BiSbSTe2 (space group R3m), freestanding sheet, 3 layers thick / HSE03 (remark: doubtful: the gap is so narrow that the bands may be crossed or inverted) / computed band gap: 0.13 eV
vacancy-ordered double perovskite cesium hexachlorostannate (space group Fm-3m), (1 1 0) face, 7.3 Å thick film / HSE06@PBE / computed band gap: 4.32 eV; vs observed: bulk Cs2SnCl6 (Fm-3m): optical gap = 4.89 eV (powder, diffuse reflectance)
Al4Sb3Bi (space group Pmm2) / PBE+D3(BJ) / computed band gap: 0.97 eV
SnGeO4 (space group P-42_1m), (1 0 0) face, 9.2 Å thick film / PBE0@PBE / computed band gap: 4.02 eV